First-principles data

We ran HSE06 on Hg3(SCN)2 (C2/m) and found that its calculated band gap is 2.48 eV.

When Ir1 Zn2 (Cmcm) is calculated with r2SCAN, the mass density is 13.08 g/cm^3, the energy relative to the most stable decomposition products is 9 meV/atom, the cohesive energy per atom is 3.62 eV/atom and the Fermi-level density of states is 0.21 per eV per atom.

We ran r2SCAN+rVV10 on Cu1 Li1 Nb2 O6 (R3) and found that its mass density is 5.45 g/cm^3, its energy relative to the most stable decomposition products is 49 meV/atom and its cohesive energy per atom is 6.12 eV/atom.

When Na1 O3 Rb1 Si1 (Cc) is calculated with r2SCAN, the mass density is 3.38 g/cm^3 and the cohesive energy per atom is 5.00 eV/atom.

We ran r2SCAN on H4 Pd1 Sr2 (Pnma) and found that its volume per atom is 14.5 Å³ per atom.

When KCuS (Pnma) is calculated with r2SCAN (remark: without LO-TO splitting), the highest optical phonon frequency at Γ is 421 cm^-1.

When Ag1 Te2 (C2) is calculated with r2SCAN, the calculated band gap is 0.61 eV.

We ran r2SCAN on F6 K2 Sn1 (P42/mnm) and found that its optical dielectric constant is 1.83, its frequency of the lowest Γ-point optical mode is 19 cm^-1, its maximum phonon frequency ω_max at Γ (with NAC) is 589 cm^-1 and its mean polar phonon frequency is 113 cm^-1.

We ran r2SCAN on orthorhombic SiS2 and found that its heat of formation is -0.76 eV/atom. Experimentally, SiS2 (Ibam) has a formation enthalpy of -250 kJ/mol (298 K, thermochemical tables).

When Ni1 Se2 Zr1 (P3m1) is calculated with r2SCAN+rVV10, the mass density is 6.62 g/cm^3, the energy relative to the most stable decomposition products is 62 meV/atom and the cohesive energy per atom is 5.19 eV/atom.

When Na5CuOTe2 (P4mm) is calculated with r2SCAN, the heat of formation is -0.96 eV/atom.

When C14 Laves phase ScRe2 is calculated with r2SCAN+rVV10, the max. plasma freq. is 4.85 eV and the ratio of the largest to the intermediate principal plasma frequency is 1.2.

We ran r2SCAN on K2 O2 Zn1 (I4/mmm) and found that its heat of formation is -1.45 eV/atom.

We ran r2SCAN+rVV10, averaged at 300 K on Ge1 I2 Y2 (P-3m1) and found that its average effective mass of holes is 0.97 mₑ.

We ran r2SCAN on Ca1 Os1 Si3 (I4mm) and found that its calculated band gap is 0.00 eV.

We ran r2SCAN on Li2 Mg2 S3 (R-3m) and found that its attenuation length at a wavelength of 30.4 nm from time-dependent DFT is 616.8 nm, its attenuation length at a wavelength of 58.4 nm from time-dependent DFT is 26.5 nm, its reflectance at a wavelength of 30.4 nm from time-dependent density functional theory is 0.12 %, its reflectance at a wavelength of 58.4 nm from time-dependent density functional theory is 6.5 % and its ratio of the absorption depth at 30.4 nm to that at 58.4 nm is 23.3.

We ran r2SCAN on RbNa2CuCl4 (Cmcm) and found that its heat of formation is -1.75 eV/atom.

We ran HSE06 on β-SrCN2 and found that its calculated band gap is 4.35 eV.

We ran r2SCAN on Ge1 Pb2 S4 (P21) and found that its optical dielectric constant is 7.78.

When Na1 Pt1 Sb1 (F-43m) is calculated with r2SCAN, for the best-conducting or the mean polarisation, the ħω_p of the lowest plasmon (most conductive polarisation or polarisation average) is 12.30 eV.

We ran r2SCAN+rVV10 on Br1 I1 (Cmcm) and found that its heat of formation is -0.07 eV/atom. As measured, Br1 I1 (Cmc21) has a formation enthalpy of -2.5 kcal/mol (298 K).

When YBi2O4Br (P4/mmm) is calculated with r2SCAN, the heat of formation is -2.17 eV/atom.

We ran r2SCAN with spin-orbit coupling on H1 K1 Sn2 (P3m1) and found that its valence-band-edge spin splitting calculated with r²SCAN is 0.000 meV, its r2SCAN-calculated Rashba SOC parameter α of the VB edge is 0.00 eV Å, its CB-edge spin splitting Δ_c from r2SCAN is 10 meV, its r²SCAN conduction-band-edge Rashba constant is 0.90 eV Å and its proportion of conduction band edge spin polarization along one axis, r2SCAN meta-GGA is 50 %.

We ran r2SCAN on B6 Fe1 La1 V1 (Imm2) and found that its volume per atom is 9.7 Å³ per atom.

We ran vdW-DF-cx on Cl3 In2 Tl1 (C2/m) and found that its net magnetization is 0.00 μB/atom.

We ran r2SCAN on Cu3Au-type La3In and found that its mass density is 6.73 g/cm^3, its cohesive energy per atom is 3.93 eV/atom and its Fermi-level density of states is 1.183 per eV per atom.

When CsLaW2O8 (P-3m1) is calculated with HSE06, on the structure from r2SCAN, the optical dielectric constant ε_∞ calculated with HSE06 is 2.57.

We ran PBEsol on Ca1 Sn1 (Cmmm) (wavelength: 555, thickness: 10) and found that its lowest of the three principal plasma energies is 2.91 eV, its intermediate principal plasma energy normalized to the largest is 0.80, its power reflection coefficient at 555 nm is 50 %, its localised surface plasmon Q factor (−ε_1/ε_2) for 555 nm light is 0.10, its CIE L* is 77 and its colour coordinate a* is 3.

We ran r2SCAN on Cs2CdZrSe4 (Fddd) and found that its volume per atom is 55.6 Å³ per atom.

When Rh2 Y1 (Fd-3m) is calculated with phonons alone in r2SCAN, at 300 K, the r2SCAN electron mean free path at 300 K is 6.7 nm.

When CsKTeS2 (Cmc21) is calculated with r2SCAN+rVV10, the hydrostatic piezoelectric coefficient d_h is 12.8 pC/N, the algebraically smallest principal piezoelectric strain constant under a polar-axis field is -8.1 pC/N, the maximum shear piezoelectric coefficient is 19.3 pC/N and the largest squared coupling factor of the thickness-shear mode is 5.6 %.

We ran r2SCAN+U on O3 W1 (Pm) and found that its mass density is 6.90 g/cm^3 and its energy relative to the most stable decomposition products is 10 meV/atom. Measurements on O3 W1 (P21/c) find a density of 7.16 g/cm³.